DFT results

[r²SCAN] Zn₅Ca₂Ge (Cmcm): mean atomic volume = 19.2 Å^3/atom
[r²SCAN] Rh₃Ba₂O₈ (C2/m): mean atomic volume = 14.8 Å^3/atom
[r²SCAN] Zr₄MnS₈ (R3̄m): mean atomic volume = 21.4 Å^3/atom
[r²SCAN+U] RhFeZnO₄ (Imma): mean atomic volume = 10.9 Å^3/atom
[r²SCAN] AlV₂C (R3m): mean atomic volume = 11.8 Å^3/atom
[r²SCAN] InAu₃La (Cmcm): mean atomic volume = 23.2 Å^3/atom
[r²SCAN] Sn₃Zr₅Te (P6₃/mcm): mean atomic volume = 22.6 Å^3/atom
[r²SCAN] Ir₇Rh₄Ni (P1̄): mean atomic volume = 13.8 Å^3/atom
[r²SCAN] SnHgTeO₆ (P3̄1c): mean atomic volume = 13.3 Å^3/atom
[r²SCAN] Al₂Cu₄CaSr (P6̄m2): mean atomic volume = 20.2 Å^3/atom
[r²SCAN] Sn₄In₂Mg₃ (C2/m): mean atomic volume = 24.6 Å^3/atom
[r²SCAN] Ga₃La₁₀Te₃ (P6̄2m): mean atomic volume = 32.1 Å^3/atom
[r²SCAN+U] PuCs₂Cl₄F₂ (C2/m): mean atomic volume = 30.0 Å^3/atom
[r²SCAN+rVV10] NpNa₂Cs₂Se₄ (C2/m): mean atomic volume = 31.7 Å^3/atom
[r²SCAN] Pt₃Rh₄Mo (I4/mmm): mean atomic volume = 14.5 Å^3/atom
[r²SCAN] Mg₂CaS₃ (P3̄m1): mean atomic volume = 19.4 Å^3/atom
[r²SCAN+rVV10] CoAc₄Br₅ (Immm): mean atomic volume = 34.5 Å^3/atom
[r²SCAN] Rh₃Ni₃Fe₂ (Pmmm): mean atomic volume = 12.3 Å^3/atom
[r²SCAN] U₂Na₂SiO₈F₂ (I4₁/amd): mean atomic volume = 14.9 Å^3/atom [measured: volume = 14.85 Å³/atom (diffraction)]
[r²SCAN+U] TiFeBi₂O₆ (P2₁/c): mean atomic volume = 12.3 Å^3/atom
[r²SCAN] Al₂CuBa (Cmcm): mean atomic volume = 23.8 Å^3/atom
[r²SCAN] ZnLa₄GeO (Cmcm): mean atomic volume = 27.2 Å^3/atom
[r²SCAN+rVV10] RbCuCl3 (P63/mmc): mean atomic volume = 23.7 Å^3/atom [measured: RbCuCl3 (Pbcn): volume = 25.63 Å³/atom (diffraction)]
[r²SCAN] ZnCa₂P₂ (P6₃/mmc): mean atomic volume = 22.2 Å^3/atom